Computed values

At the evGW0@r2SCAN level, CsBrF2 in Pnnm ((010) in-plane biaxial strain of +0.5%) shows a theoretical VBM–CBM gap of 8.16 eV.
According to B3PW91, Li2Ge2AsP in Pm (remark: doubtful) has a theoretical VBM–CBM gap of 1.00 eV.
At the optB88-vdW level, Ga2In3P4Sb in R3m shows a theoretical VBM–CBM gap of 0.00 eV.
According to OFR2, CrW3 in Fm-3m has a theoretical VBM–CBM gap of 0.00 eV.
According to evGW0@r2SCAN, KSeBiS in Cm has a theoretical VBM–CBM gap of 1.63 eV.
At the DFT (LDA) level, GeS2 in I-42d (external pressure of 6 GPa) shows a theoretical VBM–CBM gap of 1.22 eV. Measurements on GeS2 (amorphous) at ambient pressure find an optical gap of 3.2 eV (298 K, approximate).
According to HSEsol, NiLaO3 in R-3c has a theoretical VBM–CBM gap of 0.00 eV. Experiment gives it a band gap of 0 eV (a metal, no gap).
At the DFT-HSE06 level, BaGa2SiSe6 in P1 shows a theoretical VBM–CBM gap of 3.18 eV. Measurements on BaGa2SiSe6 (trigonal, R3) find a band gap of 2.88 eV.